triclinic C4H5N3O2 (P1), under an applied pressure of 1.5 GPa
functional: r²SCAN+D3(BJ)
softest optical mode frequency at q = 0 (negative if unstable): 92.75 cm-1

triclinic Ta3NbO10 (P1), uniaxial strain ∥ [100]: -1.5%
functional: r²SCAN
a: 4.803 Å
lattice constant b: 5.578 Å
cell length c: 6.868 Å
ρ_calc: 7.895 g cm⁻³
mean distance to the closest neighbouring atom: 1.886 Å
shortest bond length from O to its first coordination sphere: 1.812 Å

monoclinic TiPtSn2S8 (P2/m)
functional: BEEF-vdW
calculated band gap: 0.48 eV

4H-GeC (P63mc), uniaxial strain ∥ [0001]: -3%
functional: r²SCAN+D3(BJ)-ATM
me*: 0.34 m_e

rhombohedral GaAl6Sb4As3 (R3m), biaxially strained by +1.5% in the (0001) plane
functional: HSE06
calculated band gap: 0.93 eV

monoclinic Zn2HgSe2Te (Cm)
functional: PET-OMat-S (machine-learned potential)
formation energy: -0.46 eV per atom

MoPt12 (Im-3)
functional: EAM (force field)
volume per atom: 16.0 Å³ per atom

tetragonal Tl2MgH4 (I4/mmm)
functional: HSE06
remark: doubtful
calculated Eg (direct): 1.437 eV

hexagonal YTiZr6 (P-6m2), at the lattice parameters of ScTiZr6
functional: SCAN+rVV10
N(E) within ~0.2 eV of EF: 0.692 states/eV per atom

orthorhombic HfPdSi (Pnma), +3% biaxial (001) strain at constant perpendicular cell length
functional: HSE03
calculated band gap: 0.00 eV

orthorhombic MgTiAg4 (Cmmm)
functional: SevenNet-0 (machine-learned potential)
volume per atom: 18.0 Å³ per atom

rhombohedral MgMn4S3Se2 (R3m)
functional: MACE-MPA-0 (machine-learned potential)
remark: not the ground state; without LO-TO splitting
maximum zone-center phonon frequency (no LO-TO splitting): 312 cm-1

orthorhombic Co2PtMn (Pmmm)
functional: r²SCAN
remark: not the ground state; doubtful: it relaxed to a cell whose proportions differ from the given one's by over 8%
softest optical mode frequency at q = 0 (negative if unstable): -383.4 cm-1

monoclinic ScCoBC (Pm), ordered, space group Pm, 100% unlike pairs
functional: r²SCAN
volume per atom: 11.0 Å³ per atom

cubic Co2GaGe (Fm-3m), uniaxial strain ∥ [111]: +0.75%
functional: PBEsol+SOC
magnetic moment per atom: 0.29 μB/atom

monoclinic Y2WMoSi2C (Cm), uniaxial strain ∥ [001]: -1%
functional: SCAN
calculated band gap: 0.00 eV

Ti3AuIn2 (P4/mmm), +3% biaxial strain in the (001) plane, other dimensions held
functional: rMS-RPBEl
N(E) within ~0.2 eV of EF: 0.931 states/eV per atom
energy relative to the unstrained structure: 22.46 meV per atom
mean in-plane stress σ∥ (positive = tensile): 6.597 GPa

trigonal Ta2Mo2CN3 (P3m1), uniaxial strain ∥ [0001]: +1%
functional: r²SCAN
a: 2.903 Å
cell length c: 11.65 Å
ρ_calc: 11.87 g cm⁻³
mean distance to the closest neighbouring atom: 2.201 Å
shortest bond length from C to its first coordination sphere: 2.178 Å
longest center-to-vertex distance in the C coordination polyhedron: 2.246 Å

rhombohedral Bi4S3Te3 (R3m)
functional: r²SCAN+D3(BJ)
formation energy: -0.38 eV per atom

orthorhombic Ag2ZnGeSe3Te (Ama2)
functional: WC
N(E) within ~0.4 eV of EF: 0.382 states/eV per atom

cubic Xe (Im-3m), under an applied pressure of 2 GPa
functional: LDA+SOC
me*: 0.32 m_e

rhombohedral Ag7Zr6F31 (R-3), uniaxial strain ∥ [11-20]: -0.5%
functional: HSE06
calculated Eg (direct): 4.920 eV
energy relative to the unstrained structure: 0.079 meV per atom
uniaxial stress σ (positive in tension): -0.408 GPa

orthorhombic PuRu2Si2 (Fmmm)
functional: PBEsol
remark: not the ground state
magnetic moment per atom: 0.00 μB/atom

trigonal Ti5Ir3Ga2 (P3m1)
functional: OFR2
N(E) within ~0.2 eV of EF: 1.037 states/eV per atom

tetragonal Fe2AgGa3 (P4/mmm)
functional: HSE03
remark: doubtful: it relaxed to a cell whose proportions differ from the given one's by over 8%
N(E) within ~0.2 eV of EF: 0.285 states/eV per atom
spin polarisation near the Fermi level: -14.90 %
max. atomic spin moment ms: 2.761 μ_B

trigonal Te (P3121), uniaxial strain ∥ [0001]: +2.4%
functional: HSE06
calculated band gap: 0.72 eV
experiment: unstrained Te (trigonal, P3121): band gap = 0.32 eV (quoted from earlier literature)

La7YO12 (Pm), +1.6% biaxial strain in the (001) plane
functional: SG4
calculated band gap: 2.41 eV

tetragonal TiPdHg2 (P4/mmm)
functional: PET-OMat-S (machine-learned potential)
remark: not the ground state
G_VRH: 28.46 GPa
aggregate Young's modulus Y (VRH): 78.52 GPa
elastic stiffness constant C11: 129.1 GPa
elastic stiffness constant C12: 100.5 GPa
elastic stiffness constant C13: 97.49 GPa
elastic stiffness constant C33: 126.8 GPa

tetragonal PbGe7 (P-4m2)
functional: PBEsol
elastic stiffness constant C33: 92.81 GPa
elastic stiffness constant C44: 41.37 GPa
νH: 0.259
polycrystalline longitudinal elastic wave velocity vl: 4.194 km s⁻¹
isotropic aggregate VS: 2.393 km s⁻¹
ΘD (elastic): 271.0 K

Zr3Ti2Si3 (Cmcm), +0.5% biaxial strain in the (100) plane
functional: r²SCAN
longest center-to-vertex distance in the Zr coordination polyhedron: 3.088 Å

rhombohedral Pb4Zn3Se7 (R3m), under an applied pressure of 1 GPa
functional: PBEsol
a: 4.008 Å
cell length c: 70.54 Å
ρ_calc: 8.007 g cm⁻³
mean distance to the closest neighbouring atom: 2.812 Å
shortest bond length from Pb to its first coordination sphere: 2.977 Å
longest center-to-vertex distance in the Pb coordination polyhedron: 3.019 Å

trigonal WMo2TiSe8 (P3m1), uniaxial strain ∥ [11-20]: +2.4%
functional: HSE06+D3(BJ)
volume per atom: 19.5 Å³ per atom